Simulation summary

Q: What does r2SCAN+rVV10 give for monoclinic MoTe (No. 12)?
A: The V/N is 26 A^3/atom.

Task: estimate the r²SCAN result for Cu9Co8Se16 (I-42m).
Answer: V/N 20 A^3/atom

Q: What does r²SCAN give for trigonal Co2In2Si3 (No. 164)?
A: The V/N is 16 A^3/atom.

Q: What does r²SCAN give for trigonal Rh2Sn6Ge (No. 164)?
A: The V/N is 24 A^3/atom.

Q: What does r2SCAN+rVV10 give for triclinic TaO2(NO3) (No. 2)?
A: The V/N is 12 A^3/atom.

Task: estimate the r²SCAN result for NiIr7 (Fm-3m).
Answer: V/N 14 A^3/atom

Q: What does GGA-PBEsol give for tetragonal Mg2Ta3Be12C10 (No. 123)?
A: The V/N is 8 A^3/atom.

Q: What does r²SCAN give for HfNb2O5 (P-1)?
A: The V/N is 14 A^3/atom.

Task: estimate the r2SCAN+U result for orthorhombic MnAlO2(BO3) (No. 36).
Answer: V/N 9 A^3/atom

Task: estimate the r2SCAN+rVV10 result for La2V5Sb3 (Amm2).
Answer: V/N 23 A^3/atom

Task: estimate the r²SCAN result for orthorhombic ZrNbWN5 (No. 62).
Answer: V/N 13 A^3/atom

Q: What does r2SCAN+U give for monoclinic CuMoO4 (copper molybdate) (No. 15)?
A: The V/N is 17 A^3/atom.
As measured, CuMoO4 (P-1) has a volume of 12.68 Å³/atom (diffraction).

Q: What does r²SCAN give for hexagonal Tb9Er9CrFe2Te6 (No. 189)?
A: The V/N is 27 A^3/atom.

Task: estimate the r2SCAN+rVV10 result for orthorhombic PtIrBr7 (No. 36) (without spin polarization).
Answer: V/N 27 A^3/atom

Q: What does r2SCAN+rVV10 give for Y2PtSe4 (C2/m)?
A: The V/N is 24 A^3/atom.

Q: What does r2SCAN+U give for monoclinic NiFe3O5F (No. 3)?
A: The V/N is 10 A^3/atom.

Task: estimate the r²SCAN result for monoclinic TlRuO4 (No. 3).
Answer: V/N 13 A^3/atom

Task: estimate the r²SCAN result for orthorhombic B6P (boron subphosphide) (No. 63).
Answer: V/N 9 A^3/atom

Q: What does r2SCAN+U give for Ti5O8 (Cmc21)?
A: The V/N is 12 A^3/atom.

Q: What does r2SCAN+rVV10 give for trigonal CoHf2Se6 (No. 162)?
A: The V/N is 23 A^3/atom.

Q: What does r²SCAN give for orthorhombic BaCaPd2O5 (No. 36)?
A: The V/N is 14 A^3/atom.

Task: estimate the r²SCAN result for rhombohedral Pd3H2 (No. 167).
Answer: V/N 10 A^3/atom

Q: What does r²SCAN give for CaLa2ZrSe6 (Pnnm)?
A: The V/N is 26 A^3/atom.

Task: estimate the r2SCAN+rVV10 result for monoclinic BiSb2S5 (No. 12).
Answer: V/N 25 A^3/atom